Simulation summary

formula  space group  method  remark  volume per atom [Å3/atom]  experimental value
wittichenite BiCu3S3  -  DFT (PBEsol)  it relaxed far from the starting structure  18  volume = 19.26 Å³/atom (diffraction)
MnB4  No. 14  HSE06+D3  -  7  MnB4 (C2/m): volume = 7.33 Å³/atom (diffraction)